First-principles data

Calculations on cubic Sn6SiO8 in F-43m, No. 216 (+3.38% shear strain between [110] and [001]) with r²SCAN (remark: without LO-TO splitting) yield a highest zone-center phonon of 889 cm⁻¹. With HSE06, we obtain for KInS in Pnma a density of states within about 0.4 eV of the Fermi level of 0.125 states/eV per atom, a shear modulus (Hill average) of 10.62 GPa, a Young's modulus (Hill average) of 28.56 GPa, a Poisson's ratio (Hill average) of 0.344, a longitudinal speed of sound in a polycrystal of 3.462 km/s and a transverse speed of sound in a polycrystal of 1.687 km/s. Calculations on Nb6SbAl in Pm-3 with HSE06 (remark: doubtful: it includes the strain energy of another functional's geometry) yield a formation energy of -0.3 eV per atom. Calculations on trigonal Ir2Ni in P-3m1, No. 164 (+2% uniaxial strain along [11-20]) with HSE06 yield a magnetic moment of 0.3 μB per atom. With r²SCAN, we obtain for tetragonal NaMgBN2 in I-4m2, No. 119 (-0.75% uniaxial strain along [001]) a lowest optical phonon at the zone centre (negative if imaginary) of 173.7 cm⁻¹, a mean electronic relative permittivity of 2.913, a long-wavelength refractive index (mean over directions) of 1.707 and a birefringence (extraordinary less ordinary index) of 0.203. Calculations on tetragonal HfNb2Mo in P4/mmm, No. 123 (+1.5% shear strain between [001] and [100]) with HSE06 yield a lowest optical phonon at the zone centre (negative if imaginary) of 103.8 cm⁻¹. With HSE06, we obtain for wurtzite zinc telluride in P63mc, No. 186 (+3% biaxial strain in the (11-20) plane) a lowest optical phonon at the zone centre (negative if imaginary) of 45.39 cm⁻¹. With HSE06, we obtain for hexagonal NbIrCo in P63/mmc, No. 194 (at 8 GPa) a volume of 13 Å³ per atom. With PET-OMAD-S+D3(BJ) (machine-learned potential), we obtain for monoclinic Al4Se3S3 in Cm, No. 8 (remark: without LO-TO splitting) a highest zone-center phonon of 501 cm⁻¹. Calculations on TiZrWN3 in P-6 with PBEsol yield an elastic constant C33 of 771.3 GPa, an elastic constant C44 of 178.8 GPa, a Drude plasma energy (mean over directions) of 3.357 eV, a Drude plasma energy (in the basal plane) of 3.539 eV, a Drude plasma energy (along c) of 2.959 eV and a resistivity times mean free path, ρλ (mean over directions) of 14.49 10⁻¹⁶ Ω m². With SevenNet-l3i5 (machine-learned potential), we obtain for PdPtH6 in R-3 (-1.6% biaxial strain in the (10-10) plane) a volume of 9 Å³ per atom. With DD-RSH-CAM, we obtain for orthorhombic SrMg2Ti2O7 in Imm2, No. 44 a calculated band gap of 5.2 eV. Calculations on Au2InSn in I-4m2 with TM yield a formation energy of -0.1 eV per atom. Experimentally, AgGaTe2 (I-42d) has a volume of 29.51 Å³/atom (diffraction). With PET-MAD-S 1.6 (machine-learned potential), we obtain for triclinic silver gallium telluride in P1, No. 1 a volume of 32 Å³ per atom. With PET-OMat-S (machine-learned potential), we obtain for monoclinic Ag2GaAl2 in P2/m, No. 10 a lowest optical phonon at the zone centre (negative if imaginary) of -32.23 cm⁻¹. Calculations on tetragonal PdCo8 in I4/mmm, No. 139 with optB88-vdW yield a density of states within about 0.2 eV of the Fermi level of 1.132 states/eV per atom, a spin polarisation near the Fermi level of -74.36 % and a largest spin moment on one atom of 1.676 μB. Calculations on YFI2 in P63/mmc (-1.5% biaxial strain in the (11-20) plane) with vdW-DF yield a lowest optical phonon at the zone centre (negative if imaginary) of 11.64 cm⁻¹. Calculations on monoclinic Ba2CdB2O6 in C2/m, No. 12 (+2% uniaxial strain along [010]) with r²SCAN yield an energy relative to the unstrained cell of 2.694 meV/atom and a uniaxial stress, positive in tension of 3.152 GPa. Calculations on SnSi5 in P2/m (on the lattice of GeSi5) with r²SCAN yield a mean distance to the nearest neighbour of 2.333 Å and a mean distance from the Sn site to its 4 nearest neighbours of 2.536 Å. Calculations on cubic RuZnGaAl in F-43m, No. 216 with PBEsol yield a volume of 14 Å³ per atom. Calculations on BaMgOPo in P63mc (+1% biaxial strain in the (0001) plane) with r2SCAN+D4 yield a volume of 29 Å³ per atom. With HSE06, we obtain for tetragonal NbAgIn2 in P4/mmm, No. 123 a density of states within about 0.2 eV of the Fermi level of 0.210 states/eV per atom, a mean Fermi velocity of 7.461 10⁵ m/s, a shear modulus (Hill average) of 56.15 GPa, a Young's modulus (Hill average) of 144.8 GPa, an elastic constant C11 of 181.6 GPa and an elastic constant C12 of 74.91 GPa. With r²SCAN, we obtain for trigonal Zr3S4Te2 in P-3m1, No. 164 a density of states within about 0.2 eV of the Fermi level of 0.205 states/eV per atom. With r2SCAN+D3(BJ), we obtain for GaClBr2 in P1 (on the lattice of InClBr2) a calculated smallest direct gap of 2.845 eV.